Relaxed structures from a DFT study of Sn on Zn's site in ZnSe (F-43m)

They can include metastable forms and reference structures, such as a clean host or a free molecule. Learned potentials proposed many of the starting structures, and made any amorphous part.

A periodic cell (Se27SnZn26), relaxed in r2SCAN:
54
Lattice="-8.4998 0 8.4998 0 8.4998 8.4998 -8.4998 8.4998 0" pbc="T T T"
Zn -2.787 2.795 0.008
Zn -5.696 2.923 2.787
Zn -0.03 2.873 2.843
Zn -2.959 0.102 2.927
Se -4.254 4.285 4.228
Se -7.108 7.096 4.221
Se -9.933 9.95 4.261
Zn -5.56 0.103 5.535
Zn -5.678 5.702 5.638
Zn -8.473 2.794 5.698
Zn -2.818 2.912 5.663
Zn -8.513 8.517 5.655
Zn -2.794 8.486 5.692
Se -7.082 4.266 7.064
Se -9.918 7.083 7.066
Se -4.26 7.082 7.082
Se -7.088 9.919 7.076
Se -12.72 9.955 7.052
Se -9.9 12.813 7.085
Zn -5.65 2.868 8.451
Zn -2.922 5.618 8.505
Zn -8.498 5.686 8.488
Zn -11.326 8.523 8.472
Zn -5.675 8.509 8.497
Zn -8.497 11.361 8.479
Sn -8.352 16.562 8.668
Se -9.918 4.263 9.904
Se -12.753 7.1 9.88
Se -7.073 7.076 9.913
Se -9.9 9.923 9.893
Se -4.286 9.955 9.91
Se -12.773 12.689 9.929
Se -7.105 12.831 9.866
Se -15.493 10.056 9.994
Se -10.303 15.379 10.234
Zn -11.339 5.699 11.308
Zn -14.148 8.52 11.337
Zn -8.486 8.513 11.311
Zn -11.324 11.313 11.338
Zn -14.163 14.152 11.323
Zn -8.553 14.134 11.379
Se -9.898 7.085 12.728
Se -7.068 9.955 12.699
Se -15.56 12.701 12.725
Se -12.748 15.546 12.745
Se -12.711 9.875 12.772
Se -9.903 12.67 12.798
Zn -8.467 5.641 14.084
Zn -14.146 11.312 14.155
Zn -11.318 14.148 14.15
Se -15.262 15.414 15.225
Se -9.859 9.855 15.626
Se -12.677 12.671 15.567
Zn -14.073 14.134 16.924
